Calculated properties

Q: What does PBE0+SOC give for ordered Hg0.4Zn0.6S0.8Se0.2 (I-4m2)?
A: The V/N is 22.6 Å^3/atom.

Q: What does PBEsol give for TiTa2W3 (Cmm2)?
A: The V/N is 16.3 Å^3/atom.

Q: What does r2SCAN give for TiFeCoSi (F-43m) (+1.5% biaxial strain in the (001) plane)?
A: The V/N is 11.6 Å^3/atom.

Q: What does LDA give for Ca1 Pd1 Si1 (P4/nmm)?
A: The V/N is 19.3 Å^3/atom.

Task: estimate the r2SCAN result for C1 In4 N2 O1 (I-42m).
Answer: V/N 16.1 Å^3/atom

Q: What does HSE06 give for C2 Ga1 Sc4 Zn1 Zr2 (I4/mmm)?
A: The V/N is 17.9 Å^3/atom.

Measurements on Si (Ia-3) at ambient pressure find a volume of 18.26 Å³/atom (diffraction).
Q: What does B3PW91 give for Si (silicon) (Ia-3) (under 4.5 GPa)?
A: The V/N is 17.5 Å^3/atom.

Q: What does MACE-MPA-0 (machine-learned potential) give for ordered Zn0.75Cd0.25Sn2 (Pm-3m)?
A: The V/N is 26.7 Å^3/atom.

As measured, unstrained V2MoO8 (Cmm2) has a volume of 13.18 Å³/atom (diffraction).
Task: estimate the r2SCAN result for V2MoO8 (Cmm2) (-1% biaxial strain in the (001) plane).
Answer: V/N 13.2 Å^3/atom

Q: What does optB88-vdW give for Ag2 S2 Sr1 (P-3m1)?
A: The V/N is 22.4 Å^3/atom.

Task: estimate the r2SCAN result for Au1 H3 Rb1 (I4/mmm).
Answer: V/N 16.3 Å^3/atom

Task: estimate the HSE06 result for Cd2AgZn (Pm).
Answer: V/N 18.9 Å^3/atom

Task: estimate the r²SCAN+D3(BJ) result for As1 Co1 O4 (C2/m) (+1.2% isotropic strain within the (100) plane).
Answer: V/N 10.5 Å^3/atom

Q: What does HSE06 give for Ce1 Mg1 Sn1 (I4/mmm) (+1% isotropic strain within the (100) plane)?
A: The V/N is 28.5 Å^3/atom.

Task: estimate the optB88-vdW result for Au1 Pt2 Y2 (Immm).
Answer: V/N 21.5 Å^3/atom

Q: What does r²SCAN+rVV10 give for Al1 B3 N4 (Cm) (uniaxially strained by +1.6% along [100])?
A: The V/N is 8.6 Å^3/atom.

Q: What does PET-OMat-S (machine-learned potential) give for C3 Ta1 Ti4 V1 (P3m1)?
A: The V/N is 13.0 Å^3/atom.

Q: What does MACE-MPA-0 (machine-learned potential) give for Sb1 Sc1 Se1 (P4/nmm) (uniaxially strained by +3% along [001])?
A: The V/N is 24.7 Å^3/atom.

Q: What does AM05 give for Mo1 Ni1 (P4/nmm)?
A: The V/N is 12.9 Å^3/atom.

Q: What does LDA give for YCu3Al2 (P6/mmm)?
A: The V/N is 15.0 Å^3/atom.

Q: What does MS2 give for ordered Na2S0.5Se0.5 (P4/mmm)?
A: The V/N is 24.3 Å^3/atom.

Task: estimate the TM result for LiLa2AuO2Se2 (P-4m2) (+0.8% biaxial strain in the (001) plane).
Answer: V/N 19.0 Å^3/atom

Experimentally, KNO3 (R3m) has a volume of 15.53 Å³/atom (298 K, diffraction).
Q: What does rMS-RPBEl give for KNO3 (R3m)?
A: The V/N is 18.6 Å^3/atom.

Task: estimate the HSE06 result for L12 trinickel aluminide (uniaxially strained by -1% along [001]).
Answer: V/N 11.1 Å^3/atom